Calculated properties

| crystal | space group | system | expt. | theory | remark | result |
|---|---|---|---|---|---|---|
| AlIn₃N₆Sc₂ | Amm2, #38 | - | - | PET-MAD-S 1.6 (machine-learned potential) | - | atomic volume 11.5 Å3/atom |
| Pb2ZrTiO6 | P4mm | - | - | r²SCAN | doubtful: it includes the strain energy of another functional's geometry | formation energy from the elements -2.67 eV per atom |
| HfSb₆Sr | Cm, #8 | at 3 GPa | - | LAK | - | density of states within about 0.2 eV of the Fermi energy 0.413 states/eV per atom |
| C₆Fe₂La₃Ru₆ | Fmmm, #69 | - | - | GGA-PBE | - | magnetic moment 0.00 Bohr magnetons per atom |
| O₄SiSn | P-6m2, #187 | - | - | r²SCAN | doubtful | directional harmonic mean hole mass ⟨1/mh*⟩⁻¹ 5.094 m_e |
| GaAl2PAs2 | P3m1 | +0.75% uniaxial strain along [0001] | - | r²SCAN | - | directional harmonic mean hole mass ⟨1/mh*⟩⁻¹ 0.222 m_e; total energy per atom referenced to zero strain 0.559 meV/atom; stress along the uniaxial loading direction (positive for tension) 1.096 GPa |
| C14 Laves phase NbFe2 | P63/mmc | +1.5% shear strain between [0001] and [1-100] | - | GGA-PBEsol | - | density of states within about 0.4 eV of the Fermi energy 1.405 states/eV per atom; spin polarisation near the Fermi level -5.72 %; largest local spin magnetic moment μ_spin 1.354 μB |
| Mo₂ReS₈Zr | P3m1, #156 | biaxial ε∥ = -2.4%, (0001) plane | - | GFN1-xTB (tight binding) | doubtful: it relaxed to a cell whose proportions differ from the given one's by over 8% | theoretical energy band gap 0.00 eV |
| Tl2Li2SnS4 | Ibam | - | - | GGA-PBEsol | - | atomic volume 23.2 Å3/atom |
| C₆PbSi₅ | P31m, #157 | - | - | PET-OMAD-S+D3(BJ) (machine-learned potential) | - | compression modulus 202 GPa |
| Ag₃LiO₂ | Pn-3m, #224 | - | - | HSE | - | theoretical energy band gap 0.00 eV |
| BaTiO2S | Pmm2 | -1.6% biaxial strain in the (010) plane | - | MACE-MPA-0+D3(BJ) (machine-learned potential) | without LO-TO splitting | highest optical phonon frequency at Γ 701 1/cm |
| Al₃AsGa₂N₆ | Cm, #8 | - | - | GGA-PBEsol | doubtful: the cell's symmetry or starting geometry may have kept it from a lower structure | mean As-site bond distance (CN = 4) 2.156 Å |
| Ge₂HfO₈Zr | I-4m2, #119 | - | - | GGA-PBEsol | - | Debye temperature from elastic constants 540.1 K |
| Ag₂Cs₂Se₄Ti | P4₂/mcm, #132 | - | - | GGA-PBEsol | - | theoretical density 5.323 g/cm3; ⟨dNN⟩ 2.735 Å; cell parameter a 6.125 Å; c-axis length 14.06 Å; mean Se-site bond distance (CN = 3) 2.553 Å |
| K6ZnTe4 | P63mc | - | - | GGA-PBE | - | theoretical energy band gap 1.62 eV |
| MgTe₂Zn | P3m1, #156 | - | - | MACE-MPA-0 (machine-learned potential) | - | atomic volume 32.2 Å3/atom |
| Ca₂SbSn | Amm2, #38 | biaxial ε∥ = +2.4%, (010) plane | - | GGA-PBEsol | - | atomic volume 29.9 Å3/atom |
| copper nickel tin sulfide | Fmm2, #42 | - | - | GGA-PBE | doubtful: it includes the strain energy of another functional's geometry | formation energy from the elements -0.31 eV per atom |
| alpha-nickel monosulfide | - | biaxial ε∥ = -1%, (0001) plane | unstrained NiS (P63/mmc): volume = 13.60 Å³/atom (diffraction) | MACE-MPA-0 (machine-learned potential) | - | atomic volume 13.3 Å3/atom |
| As₂Cl₂CrNb | P2/m, #10 | - | - | DFT-LDA | doubtful: it includes the strain energy of another functional's geometry | formation energy from the elements -0.53 eV per atom |
| OSYb₂ | P4/mmm, #123 | - | - | GGA-PBE | doubtful | cell parameter a 3.705 Å; ⟨dNN⟩ 2.620 Å; shortest O–X distance (X in the first shell) 2.620 Å |
| CdSe₂Zn | P3m1, #156 | - | - | GGA-PBEsol | - | electron band mass 0.07 m_e |
| S₃TeZr₂ | P3m1, #156 | - | - | rev-vdW-DF2 | - | density of states within about 0.2 eV of the Fermi energy 0.540 states/eV per atom |